Simulation summary

Measurements on ReSTe (F-43m) find a volume of 21.19 Å³/atom (diffraction).
Q: What does DFT (PBE) give for ReSTe (space group F4̄3m, No. 216)?
A: The cell volume per atom is 22.1 Å³/atom.

Q: What does DFT (PBEsol) give for the neutral point defect v_Sn (site 1 of 3) in Ag₁₂Sn₃Sb (space group Pmm2, No. 25) (32-site supercell)?
A: The DOS near EF (about ±0.4 eV) is 0.281 states/eV per atom.

Task: estimate the DFT (PBE) result for the (111) facet of L12 LaPb₃ (film thickness 11.5 Å).
Answer: average nearest-neighbor distance 3.399 Å, separation of the film's two opposite outermost atomic planes 8.735 Å and min. internuclear distance 3.341 Å

Task: estimate the HSE03 result for the neutral point defect Ti_Pb (site 2 of 5) in Pb₅HfTi₄O₁₅ (space group Cm, No. 8) (25-site supercell) (remark: doubtful: the moment doesn't fit the electron count, so bands are partly filled on this k-mesh).
Answer: calculated maximum gap around the Fermi energy 1.228 eV, calculated gap between the highest occupied and lowest unoccupied levels 0.000 eV, total spin moment ms of the cell 1 Bohr magnetons and max. atomic spin moment ms 1.021 Bohr magnetons

When GeS (orthorhombic layered, Pnma) is measured, the ionisation energy is 5.74 eV (XPS).
Task: estimate the rVV10 result for a 2D sheet of orthorhombic GeS (space group Pnma, No. 62) (3-layer stack).
Answer: ionization energy 5.12 eV

Q: What does DFT (PBE) give for the (110) surface of zinc-blende HgSe (space group F-43m) (8.9 Å film)?
A: The surface energy γ is 0.12 J m-2.

Task: estimate the WC result for Lu2ScTaO7 (space group Ama2).
Answer: me* 1.12 mₑ

Task: estimate the DFT (PBEsol) result for the (11-20) surface of FeCo6 (space group R-3m) (3.7 Å film).
Answer: net magnetization 1.94 Bohr magnetons per atom